- SnSi₂ (Cm): GGA-PBEsol volume 24.3 Å³ per atom
- Al₂GaScN₄ (P4mm), uniaxial strain ∥ [100]: -1%: GGA-PBE volume 9.6 Å³ per atom
- GeBiSbSe₄ (I4̄m2), 2 GPa: GGA-PBEsol volume 25.2 Å³ per atom
- ordered Sn₀.₃Ge₀.₃Si₀.₄ (Imm2), biaxially strained by +0.75% in the (001) plane: MACE-MPA-0 (machine-learned potential) volume 25.4 Å³ per atom
- Sn₂C₃Si₃ (R3m): LDA volume 15.1 Å³ per atom
- InNbCSn (P3m1), 0.5 GPa: GGA-PBE volume 20.5 Å³ per atom
- In₂PI (P3m1), biaxially strained by +0.8% in the (0001) plane: PBE+D3(BJ) volume 29.0 Å³ per atom
- ScAg (P4/nmm): PET-OMAD-S (machine-learned potential) volume 19.6 Å³ per atom; vs experiment: ScAg (Pm-3m): volume = 19.86 Å³/atom (diffraction)
- AlCoAg (R3m): SevenNet-l3i5 (machine-learned potential) volume 14.9 Å³ per atom
- high quartz (SiO₂), biaxially strained by +0.8% in the (112̄0) plane: non-SCC DFTB (tight binding) volume 13.1 Å³ per atom; vs experiment: unstrained SiO2 (P6222): volume = 13.23 Å³/atom (diffraction)
- Ru₂BaSb₂S (P4/mmm): PET-OMat-S (machine-learned potential) volume 23.4 Å³ per atom
- CSi₂O₆ (C222): SevenNet-0 (machine-learned potential) volume 11.9 Å³ per atom
- BaSrPb2O6 (P4/mmm): GGA-PBE volume 16.2 Å³ per atom
- cubic PbHfO3 (Pm-3m), started as Pm-3m: SevenNet-l3i5 (machine-learned potential) volume 14.4 Å³ per atom; vs experiment: PbHfO3 (Pbam): volume = 14.12 Å³/atom (diffraction)
- TiZrBa₂O₆ (P4/mmm), uniaxial strain ∥ [110]: -1%: MACE-MPA-0 (machine-learned potential) volume 14.2 Å³ per atom
- L10 PdFe (P4/mmm): GGA-PBE volume 14.0 Å³ per atom